Benchmark for CsMgPO4 (P21/c)

Volume: calculated: r2SCAN 17.09 Å³/atom | expt.: 16.86 Å³/atom (200 K, diffraction)